Computed values

crystal, space group, case, theory, remark, ω_max(Γ) [cm^-1], measured
tetragonal SrMg2InGe, "I4mm, No. 107", -, GGA-PBEsol, without LO-TO splitting, 254, -
orthorhombic Pb2CdS3, "Cmcm, No. 63", -, GGA-PBEsol, without LO-TO splitting, 256, -
CoSi, Pnma, +2.4% biaxial strain in the (001) plane, r²SCAN, without LO-TO splitting, 428, "unstrained CoSi (P213): highest zone-centre phonon = 420 cm⁻¹ (single crystal, infrared reflectivity)"
triclinic CdAlGaSe3Te, "P1, No. 1", "(100) biaxial strain, ε = +1.5%", r²SCAN, without LO-TO splitting, 352, -
rhombohedral BaIrCuZn, "R3m, No. 160", -, GGA-PBEsol, without LO-TO splitting, 233, -
tetragonal Ta2Ru3IrAl2, "P4mm, No. 99", -, MACE-MPA-0 (machine-learned potential), without LO-TO splitting, 346, -
antiperovskite Ca3AuN, -, -, PET-MAD-S 1.6 (machine-learned potential), without LO-TO splitting, 340, -
hexagonal Mo2Pt3Ni, "P-6m2, No. 187", -, HSE, "doubtful: the cells may be in different spin or electronic states, so their differences needn't come from the stated change; without LO-TO splitting", 241, -
trigonal Hf3SSe2Te3, "P3m1, No. 156", "(0001) biaxial strain, ε = -3%", r2SCAN+D3(BJ), without LO-TO splitting, 301, -
rhombohedral Cd3ZnSe4, "R3m, No. 160", at p = 1 GPa, HSE, without LO-TO splitting, 227, -
tetragonal Ga4AlN4As, "I-4m2, No. 119", at p = 5 GPa, r²SCAN, without LO-TO splitting, 697, -
orthorhombic La2Cu2In, "Immm, No. 71", -, PET-OMat-S (machine-learned potential), without LO-TO splitting, 154, -
orthorhombic Cd3S2Se, "Immm, No. 71", -, r²SCAN, without LO-TO splitting, 242, -
MgZn3Se4, P-43m, -, GGA-PBEsol, without LO-TO splitting, 298, -
Cs2WO2S2, C2/c, -, r²SCAN, without LO-TO splitting, 903, -
orthorhombic CaCd2ZnO4, "Imma, No. 74", -, MACE-MPA-0 (machine-learned potential), without LO-TO splitting, 475, -